First-principles data

With r2SCAN meta-GGA, we obtain for Ag$_{3}$CuGe$_{2}$S$_{4}$Te$_{2}$ in P1, No. 1 a reciprocal of the direction-averaged inverse hole effective mass of 0.214 m0, a maximum phonon frequency at Γ (simulation cell) of 398.0 cm^-1 and a mixing enthalpy with respect to Imm2 Ag$_{2}$GeS$_{2}$Te and Imm2 Cu$_{2}$GeS$_{2}$Te of 0.599 meV per atom.
With DFT (PBEsol), we obtain for NaBVO$_{4}$ in I$\bar{4}$, No. 82 a net spin moment of 0.14 μ_B/atom.
Calculations on In$_{2}$PSb in R3m, No. 160 with vdW-DF-cx yield a V/N of 30.1 Å³ per atom.
With AM05, we obtain for Pt$_{5}$Mn in Cmmm, No. 65 (remark: doubtful: it includes the strain energy of another functional's geometry) an E$_{form}$ of -0.19 eV atom⁻¹.
Calculations on Mg2SeCl2 in P-3m1 with TM (remark: doubtful: it includes the strain energy of another functional's geometry) yield an E$_{form}$ of -1.71 eV atom⁻¹.
With DFT (PBEsol), we obtain for CdSb$_{2}$ in Pna2$_{1}$, No. 33 a polycrystalline shear wave velocity of 1.676 km/s and a θ$_{D}$^el of 170.8 K.
With r2SCAN+SOC, we obtain for CuSr in R$\bar{3}$m, No. 166 (-3% [0001] uniaxial strain) an average DOS within approximately ±0.2 eV of the Fermi level of 0.539 states/eV per atom, an average v$_{F}$ of 5.089 10⁵ m/s, a strain energy of 3.191 meV per atom and a σ$_{uniaxial}$ (tensile > 0) of -1.051 GPa.
Calculations on tetra-auricupride (CuAu) (-0.8% [001] uniaxial strain) with HSE06 hybrid DFT yield a V/N of 14.8 Å³ per atom. When unstrained CuAu (P4/mmm) is measured, the volume is 14.39 Å³/atom (diffraction).
With DFT (PBEsol), we obtain for NiNbB in P$\bar{6}$2m, No. 189 (remark: doubtful) a phonon-induced electrical resistivity parallel to the basal plane at 300 K of 107.7 μΩ·cm, a phonon resistivity ρ$_{ph}$ parallel to c at T = 300 K of 73.48 μΩ·cm, a λ of 0.200 and an electron mean free path (EMFP) at 300 K of 6.654 nm.
Calculations on SnPbS$_{2}$ in Pmmn, No. 59 (in the PbSnSe$_{2}$ lattice) with revM06 yield a calculated minimum direct band gap of 2.160 eV.
With r2SCAN meta-GGA, we obtain for B3PAsSb in Cm a mass density of 5.040 g/cm^3, a mean nearest-neighbour distance of 2.031 Å, a cell length a of 11.38 Å, a b of 3.426 Å, a lattice parameter c of 4.865 Å and a lattice parameter β (conventional cell) of 115.3 deg.
Calculations on Rb3KTe2 in P-4m2, no. 115 with PBEsol+D3 (remark: doubtful) yield a reciprocal of the direction-averaged inverse hole effective mass of 2.132 m0.
With rev-vdW-DF2, we obtain for Zr$_{2}$CN in Pmma, No. 51 an E$_{form}$ of -1.36 eV atom⁻¹.
With HSE06 hybrid DFT, we obtain for Si$_{4}$Ge$_{3}$Sn in Cm, No. 8 ((001)-plane biaxial strain: -2%) a V/N of 22.8 Å³ per atom.
Calculations on alpha-AlF$_{3}$ with DFT (PBEsol) yield a compression modulus of 40 GPa. Experiment gives it a bulk modulus of 53.06 GPa (powder, 295 K, diamond-anvil X-ray diffraction).
With PET-MAD-S 1.6 (machine-learned potential), we obtain for KNa2BiBr6 in R3 an E$_{form}$ of -1.57 eV atom⁻¹.
With CHGNet 0.3.0 (machine-learned potential), we obtain for RhZr$_{2}$Mg in P4mm, No. 99 (external pressure of 6 GPa) a lowest zone-center optical phonon frequency (negative if imaginary) of 83.79 cm^-1.
Calculations on PbCa$_{4}$Te$_{5}$ in I4/mmm, No. 139 (external pressure of 2 GPa) with AK13 yield a calculated band gap of 1.81 eV.
Calculations on TaMoC$_{2}$ in P3m1, No. 156 with DFT (PBEsol) (remark: doubtful: the cell is unstable against strain in DFT) yield a second-order elastic constant C$_{11}$ of 319.8 GPa, a second-order elastic constant C$_{12}$ of 359.9 GPa, a second-order elastic constant C$_{13}$ of 129.1 GPa, a second-order elastic constant C$_{33}$ of 382.7 GPa and a second-order elastic constant C$_{44}$ of 102.5 GPa.
With N12, we obtain for In$_{4}$As$_{2}$NP in Cm, No. 8 a V/N of 23.7 Å³ per atom.
With DFT (PBEsol), we obtain for Sn$_{4}$Co$_{2}$Fe in I4/mmm, No. 139 a second-order elastic constant C$_{13}$ of 81.55 GPa, a second-order elastic constant C$_{33}$ of 177.6 GPa, a second-order elastic constant C$_{44}$ of 23.27 GPa, a largest on-site spin moment of 1.556 Bohr magnetons, a Voigt-Reuss-Hill Poisson ratio ν$_{VRH}$ of 0.371 and a longitudinal wave velocity of the polycrystalline aggregate of 4.144 km/s.
With WC, we obtain for Sc2SeTe in P63/mmc a V/N of 22.2 Å³ per atom.
With DFT-LDA, we obtain for YBa$_{2}$SbO$_{6}$ in Fm$\bar{3}$m, No. 225 (in the Ba$_{2}$ScSbO$_{6}$ lattice) a calculated band gap of 4.72 eV.
Calculations on Na2CsNbO4 in I-42m with r2SCAN meta-GGA yield a calculated minimum direct band gap of 4.532 eV.
With r2SCAN meta-GGA, we obtain for Sn$_{2}$ZnTi$_{6}$ in P$\bar{6}$2m, No. 189 an E$_{form}$ of -0.26 eV atom⁻¹.
With r2SCAN+SOC, we obtain for VTa$_{2}$N$_{3}$ in Cm, No. 8 (in the Ta$_{2}$NbN$_{3}$ lattice) a calculated band gap of 0.00 eV.
Calculations on Y$_{2}$TeSe in R3m, No. 160 (-1.5% [11$\bar{2}$0] uniaxial strain) with HSE12s yield an average DOS within approximately ±0.2 eV of the Fermi level of 0.121 states/eV per atom, a strain energy of 1.719 meV per atom and a σ$_{uniaxial}$ (tensile > 0) of -1.408 GPa.
With SevenNet-0 (machine-learned potential), we obtain for Ti$_{2}$K$_{2}$F$_{4}$Br$_{3}$Cl in I4mm, No. 107 a compression modulus of 39 GPa.
Calculations on K$_{6}$O$_{2}$S in P$\bar{3}$1m, No. 162 with DFT (PBEsol) yield an electron effective mass m* of 0.38 m0.
With optB88-vdW, we obtain for CdAg$_{2}$SiSe$_{3}$Te in Cm, No. 8 (remark: doubtful: it includes the strain energy of another functional's geometry) an E$_{form}$ of -0.26 eV atom⁻¹.
With SCAN0, we obtain for Al$_{3}$InSc$_{2}$N$_{6}$ in P$\bar{3}$m1, No. 164 a calculated minimum direct band gap of 4.280 eV.
With DFT (PBEsol), we obtain for W2V4C5Si in P3m1 a lowest zone-center optical phonon frequency (negative if imaginary) of 63.94 cm^-1, a phonon-induced electrical resistivity parallel to the basal plane at 300 K of 53.11 μΩ·cm, a phonon resistivity ρ$_{ph}$ parallel to c at T = 300 K of 1347 μΩ·cm, a λ of 0.522 and an electron mean free path (EMFP) at 300 K of 2.594 nm.